Computed values

Within Boltzmann equation in r2SCAN, with Lu's mass set to 45, rhombohedral Lu2 O3 (R-3c, No. 167) (temperature: 300, mass of: Lu, mass: 45.0) is found to have an off-diagonal share of the phonon thermal conductivity at 300 K from r2SCAN Boltzmann transport with one atomic species assigned a different mass of 2.62 %, a four-phonon contribution to the total scattering rate of heat-carrying phonons at 300 K with one element's mass modified (BTE, r2SCAN) of 3.4 %, a phonon MFP at 50% κ_L accumulation at 300 K from the r2SCAN BTE with the atomic mass of one element modified of 63.4 nm, a lattice thermal conductivity along the a axis at 300 K from the Boltzmann transport equation in r2SCAN with the atomic mass of one element changed of 17.50 W m⁻¹ K⁻¹, a phonon thermal conductivity along the b axis at T = 300 K from r²SCAN Boltzmann transport calculations with the mass of one atomic species modified of 17.50 W m⁻¹ K⁻¹ and a lattice thermal conductivity along the c axis at 300 K (BTE, r2SCAN, one element's mass modified) of 16.06 W m⁻¹ K⁻¹.
Within r2SCAN meta-GGA, Co2As (Amm2) is found to have a largest local moment of 1.62 μ_B, a magnetisation μ_0M of 0.00 T, an absolute DOS spin polarization at E_F of 0.00 % and a ferromagnetic stabilization energy relative to the lowest competing magnetic order of -15 meV per magnetic atom.
orthorhombic Be2 N8 Si5 (Pmn21, No. 31) (temperature: 300, mass of: Be, mass: 40.1) was studied in Boltzmann equation in r2SCAN, with Be's mass set to 40.1, where its κ_l,avg (300 K, BTE, r2SCAN, mass of one element modified) equals 72.10 W m⁻¹ K⁻¹, its r2SCAN Boltzmann-transport lattice thermal conductivity κ_l along the best-conducting direction at 300 K after mass substitution on one element equals 87.06 W m⁻¹ K⁻¹, its r2SCAN BTE phonon thermal conductivity κ_ph in the direction of poorest heat conduction at 300 K, with one element assigned a different mass equals 51.37 W m⁻¹ K⁻¹, its κ_L,max/κ_L,min at 300 K (r²SCAN, BTE, mass of one element modified) equals 1.69, its mean phonon thermal conductivity of the isotopically pure crystal at 300 K from the Boltzmann transport equation in r2SCAN, with the mass of one element altered equals 72.87 W m⁻¹ K⁻¹ and its average frequency-normalised phonon broadening at 300 K from Boltzmann transport in r2SCAN with a modified mass for one element equals 0.45 %.
hexagonal Mg3 Mo3 N10 W2 (P63/mmc, No. 194) was studied in Boltzmann equation in r2SCAN, where its r2SCAN BTE coherent share of κ_lat at 300 K equals 0.32 %, its ⟨Γ/ω⟩ (phonon BTE, r2SCAN, 300 K) equals 0.37 % and its mean phonon thermal conductivity at 300 K calculated with the r2SCAN functional equals 69.0 W m⁻¹ K⁻¹.
Within r2SCAN meta-GGA, the (041) surface of Re2RhB (Cmcm) is found to have a surface energy per unit area of 2.83 J/m^2.
Within r2SCAN+D4, trigonal Ga1 Ge1 Se1 (P-3m1, No. 164) is found to have a calculated Kane energy at the minimum direct band gap of 0.72 eV.
Within r2SCAN meta-GGA, a (10-13)-oriented hexagonal B2 N2 Zr3 surface (P-6m2, No. 187) is found to have a surface energy per unit area of 2.45 J/m^2.
Within r2SCAN meta-GGA, orthorhombic Au1 Na1 O2 (Cmcm, No. 63) is found to have a ΔE_f of -0.90 eV/atom.
Within AMSET without the carriers' screening of phonons (r2SCAN's bands fitted to HSE06's, with spin-orbit coupling), tetragonal Ba1 La2 S5 Zn1 (I4/mcm, No. 140) is found to have an electron mobility at 900 K (AMSET) of 5 cm2/V·s, a peak n-type thermoelectric power factor S²σ at 900 K from AMSET of 2.6 μW/(cm K²), a Seebeck coefficient calculated with AMSET at 900 K and an electron concentration of 10¹⁹ cm⁻³ of -361 μV K⁻¹, a peak n-type ZT at 900 K with an assumed lattice thermal conductivity of 0.20, an AMSET electron mobility along the second-best axis at 900 K of 7 cm2/V·s and an electron POP scattering rate at 900 K (undoped crystal) of 534.1 per ps.
hexagonal H1 Sc1 Se1 (P-6m2, No. 187) (temperature: 300, grain: 20, mass of: Sc, mass: 79.0) was studied in Boltzmann equation in the hybrid HSE06, with Sc's mass set to 79, where its mean LTC at 300 K and 20 nm grain size from BTE calculations with the HSE06 hybrid functional after changing one element's atomic mass equals 8.39 W m⁻¹ K⁻¹.
orthorhombic Be3 Se2 Te1 (Imm2, No. 44) (temperature: 300) was studied in r2SCAN+rVV10, where its largest principal value of the r2SCAN BTE lattice thermal conductivity tensor at 300 K equals 58.50 W m⁻¹ K⁻¹, its lattice contribution to the thermal conductivity at 300 K (directional average, single isotope per element, r2SCAN + BTE) equals 80.08 W m⁻¹ K⁻¹, its 4ph scattering rate Γ_4ph normalised by the total rate for heat-carrying modes at 300 K (BTE with r2SCAN force constants) equals 6.1 %, its phonon mean-free-path at a normalised accumulated thermal conductivity of 0.5 at 300 K (Peierls–Boltzmann equation, r²SCAN) equals 136.6 nm, its lattice thermal conductivity along the a axis at 300 K from the Boltzmann transport equation with r2SCAN equals 58.50 W m⁻¹ K⁻¹ and its component of the lattice thermal conductivity tensor along b at 300 K (DFT-r2SCAN, BTE) equals 40.25 W m⁻¹ K⁻¹.
Within r2SCAN meta-GGA, rhombohedral Al1 B6 Mg3 O1 (R3m, No. 160) is found to have an elastic shear modulus of 132 GPa and an elastic modulus (E) of 314 GPa.
Mn3GeO8 (C2/m) was studied in HSE06 hybrid DFT, where its net spin moment equals 0.00 μB per atom.
Within r2SCAN meta-GGA, trigonal Ba1 O2 Zn1 (P3121, No. 152) (remark: without LO-TO splitting) is found to have a highest Γ-point phonon frequency of 628 cm⁻¹.
orthorhombic As1 Be1 P1 Si1 (Pmm2, No. 25) was studied in r2SCAN meta-GGA, where its volume per atom equals 17.7 Å³ per atom.
Within r2SCAN+U, tetragonal O9 Sr1 V4 (P4/n, No. 85) (remark: the magnetic order is undecided) is found to have a largest local moment of 0.70 μ_B, a magnetisation μ_0M of 0.00 T and a ferromagnetic stabilization energy relative to the lowest competing magnetic order of -3 meV per magnetic atom.
monoclinic F6 Na1 Nb2 O5 Ta1 (C2/c, No. 15) was studied in r2SCANh, where its net spin moment equals 0.00 μB per atom.
Within r2SCAN meta-GGA, a (001)-oriented orthorhombic Ba1 Ga2 Si4 surface (Fddd, No. 70) is found to have a work function of 3.85 eV.
Within r2SCAN+rVV10, CsGa5Te8 (I-4m2) (temperature: 300) is found to have a largest principal value of the r2SCAN BTE lattice thermal conductivity tensor at 300 K of 1.76 W m⁻¹ K⁻¹, a lattice contribution to the thermal conductivity at 300 K (directional average, single isotope per element, r2SCAN + BTE) of 1.44 W m⁻¹ K⁻¹, a 4ph scattering rate Γ_4ph normalised by the total rate for heat-carrying modes at 300 K (BTE with r2SCAN force constants) of 17.4 %, a phonon mean-free-path at a normalised accumulated thermal conductivity of 0.5 at 300 K (Peierls–Boltzmann equation, r²SCAN) of 27.3 nm, a lattice thermal conductivity along the a axis at 300 K from the Boltzmann transport equation with r2SCAN of 1.25 W m⁻¹ K⁻¹ and a component of the lattice thermal conductivity tensor along b at 300 K (DFT-r2SCAN, BTE) of 1.25 W m⁻¹ K⁻¹.
Within r2SCAN meta-GGA, orthorhombic Ba1 O3 Ti1 (Amm2, No. 38) is found to have a net spin moment of 0.00 μB per atom.
tetragonal Al1 Co2 Ge2 (P4/nmm, No. 129) was studied in r2SCAN+rVV10, where its minimum Grüneisen parameter of zone-center modes above 50 cm⁻¹ equals 1.07, its mode Grüneisen parameter of the highest-frequency zone-center phonon equals 2.11, its pressure derivative of the highest Raman-active phonon frequency equals 4.38 cm⁻¹ per GPa, its dω/dP of the highest-frequency Γ-point mode equals 4.38 cm⁻¹ per GPa, its ω_max(Γ) without LO-TO splitting equals 314 cm⁻¹ and its bulk modulus from hydrostatic compression equals 151 GPa.
a (11-1)-oriented monoclinic Fe1 O8 Sb1 Sn2 surface (P2, No. 3) was studied in r2SCAN+U (remark: may be polar), where its surface energy per unit area equals 1.55 J/m^2.
tetragonal O5 Os1 Tl4 (I4, No. 79) was studied in HSE06 with spin-orbit coupling, where its E_g^dir − E_g (HSE06+SOC) equals 0.10 eV, its ΔE_valley (VBM, HSE06) equals 108 meV and its HSE06 Rashba fraction of the CBM spin texture equals 43 %.
Within r2SCAN, from the Fermi surface, hexagonal Pa3 Rh1 Sn3 Tc2 (P-62m, No. 189) is found to have a ⟨ħω_p⟩ of 2.19 eV.
MgBe7Te8 (Cmc21) was studied in r2SCAN+rVV10, where its volume per atom equals 23.6 Å³ per atom.
Within r2SCAN+rVV10, cubic F1 Nd1 O1 (F-43m, No. 216) is found to have a ΔE_f of -4.12 eV/atom. Experiment gives F1 Nd1 O1 (R-3m) a formation enthalpy of -1202 kJ/mol (powder, 298 K, oxide melt drop solution calorimetry).
Within r2SCAN+rVV10, a (0001)-oriented trigonal Mo1 W5 surface (P-3m1, No. 164) is found to have a surface energy per unit area of 4.02 J/m^2.
Within r2SCAN meta-GGA, Na2CaTa2Nb2O8 (Amm2) is found to have a net spin moment of 0.00 μB per atom.
Within r2SCAN meta-GGA, orthorhombic Bi1 Ni1 O3 (Pnma, No. 62) is found to have a largest local moment of 1.60 μ_B, a magnetisation μ_0M of 0.00 T and a ferromagnetic stabilization energy relative to the lowest competing magnetic order of -28 meV per magnetic atom. In the lab, Bi1 Ni1 O3 (P-1) shows an ordered moment of 1.76 μB (for Ni, 5 K, neutron powder diffraction).
tetragonal Al5 Mn3 Re1 Si3 (P4mm, No. 99) was studied in r2SCAN meta-GGA, where its ΔE_f equals -0.30 eV/atom.
Within HSE06+D3, Ga3SeS2 (C2/m) is found to have a calculated direct gap E_g^dir of 2.46 eV, a ρ_calc of 4.47 g/cm^3 and a formation energy with respect to competing phases of 31 meV/atom.
Within r2SCAN+U, cubic Gd2 O7 Ti2 (Fd-3m, No. 227) is found to have a largest local moment of 6.82 μ_B, a magnetisation μ_0M of 0.00 T and a ferromagnetic stabilization energy relative to the lowest competing magnetic order of -3 meV per magnetic atom. Experimentally, it has an ordered moment of 1.9 μB (pyrochlore, for Gd, 0.25 K, less ordered Gd sublattice (1/4 of sites), 4-k model, neutron diffraction).